Calculated properties

| crystal | space group | system | method | remark | result | expt. |
|---|---|---|---|---|---|---|
| La2NiSb | Pnma | +1% uniaxial strain along [001] | PET-OMat-S (machine-learned potential) | - | volume 28.0 Å³ per atom | - |
| Tl₂MnSnTe₄ | I4̄2m, no. 121 | under biaxial strain of +1% in the (001) plane | PBEsol | - | largest atomic spin magnetic moment 3.973 Bohr magnetons; energy relative to the unstrained structure 0.689 meV per atom; half-trace of the in-plane stress tensor (compression negative) 0.438 GPa | - |
| In3Al2N5 | R-3m | - | MS1 | - | volume 10.9 Å³ per atom | - |
| TiS₂ | - | two-dimensional crystal, biaxial in-plane strain ε = +2% | r2SCAN | - | energy relative to the unstrained structure 7.653 meV per atom; mean in-plane stress (σxx + σyy)/2 (negative in compression) 1.929 N/m | - |
| CaRuCuSi2 | F222 | I-4m2 order | HISS | - | theoretical band gap 0.00 eV | - |
| Sr₂MnMoO₆ | I4/m, no. 87 | - | RPA@r²SCAN | doubtful: it includes the strain energy of another functional's geometry | formation enthalpy -2.56 eV per atom | - |
| SrTe₃ | P4̄2₁m, no. 113 | pressure: 2 GPa | HSE06 | - | a-axis lattice constant 7.729 Å; unit cell dimension c 4.192 Å; ρ_calc 6.238 g/cm^3; mean nearest-neighbour distance 2.954 Å; minimum first-shell coordination distance d_min of Sr 3.467 Å; longest Sr bond length in the first coordination shell 4.192 Å | - |
| LaZnGa2Al4 | P4/mmm | - | HSE12s | - | theoretical band gap 0.00 eV | - |
| Mg₄PtCu₃ | P4/mmm, no. 123 | - | r2SCAN | - | elastic stiffness coefficient c33 112.9 GPa; elastic stiffness coefficient c44 74.45 GPa; Voigt-Reuss-Hill Poisson ratio ν_VRH 0.296; polycrystalline longitudinal sound velocity 4.688 km s⁻¹; vt (polycrystal) 2.523 km s⁻¹; Debye characteristic temperature from elastic data 338.0 K | - |
| Ti₆NbAl₅ | Cmmm, no. 65 | under biaxial strain of +0.8% in the (010) plane | r2SCAN | - | electronic density of states near the Fermi level (within about 0.4 eV) 0.790 states/eV per atom; energy relative to the unstrained structure 1.645 meV per atom; half-trace of the in-plane stress tensor (compression negative) 1.959 GPa | - |
| VMoS₃Se | P3m1, no. 156 | - | rVV10 | - | B0 53 GPa | - |
| MoPt3 | P63/mmc | - | PBEsol | - | electronic density of states near the Fermi level (within about 0.2 eV) 0.717 states/eV per atom; Voigt–Reuss–Hill shear modulus 113.1 GPa; VRH Young's modulus 301.0 GPa; structural energy difference relative to the Pmmn form 51.85 meV per atom; Voigt-Reuss-Hill Poisson ratio ν_VRH 0.331; polycrystalline longitudinal sound velocity 4.872 km s⁻¹ | - |
| Mn₄AuSn₅ | P4/mmm, no. 123 | - | r2SCAN | - | spin polarization around the Fermi energy -27.93 %; largest atomic spin magnetic moment 3.520 Bohr magnetons | - |
| Mg₅Lu | P4/mmm, no. 123 | - | vdW-DF-cx | - | optical reflectance for 589 nm light 78.77 %; n(589 nm) 1.777; extinction coefficient k at 589 nm 5.077; n(193 nm) 0.333; extinction coefficient k at 193 nm 1.408 | - |
| Lu₂Pt₅Si₂ | P4/mmm, no. 123 | - | r2SCAN | without LO-TO splitting | highest phonon wavenumber at q = 0 (without LO–TO splitting) 489 cm⁻¹ | - |
| awaruite (Ni₃Fe) | - | under biaxial strain of +4.5% in the (111) plane | PBEsol | - | theoretical band gap 0.00 eV | - |
| Ba₂CuFeO₃S | P4/nmm, no. 129 | under biaxial strain of -1.2% in the (100) plane | r2SCAN | - | volume 16.4 Å³ per atom | - |
| PMCA Ag₂ZnSnS₄ | - | P4̄2m configuration, 67% heteroatomic pairs | PET-OMat-S (machine-learned potential) | - | total-energy difference E − E(ordered P4̄2c) 7.492 meV per atom | - |
| Cs₂PtBr₆ | Fm3̄m, no. 225 | at the lattice parameters of Cs₂NpBr₆ | PBEsol+U | - | theoretical direct band gap 1.507 eV | unstrained Cs2PtBr6 (Fm-3m): optical gap = 1.88 eV (powder) |
| K₅CuAs₂ | R3̄m, no. 166 | - | GAM | - | theoretical direct band gap 0.306 eV | - |
| MgAgPt₃Si | R3m, no. 160 | - | PET-OMAD-S (machine-learned potential) | - | frequency of the lowest Γ-point optical mode (negative values denote imaginary frequencies) 30.34 cm⁻¹ | - |
| Ni₅In₂Bi | I4/mmm, no. 139 | - | SCAN | - | electronic density of states near the Fermi level (within about 0.2 eV) 0.661 states/eV per atom | - |
| AgAuNiSn | P3m1, no. 156 | pressure: 10 GPa | HSE06 | - | volume 16.2 Å³ per atom | - |
| Ca₂TiSnPN₃ | Pm, no. 6 | under biaxial strain of -2.4% in the (001) plane | r2SCAN | - | volume 14.5 Å³ per atom | - |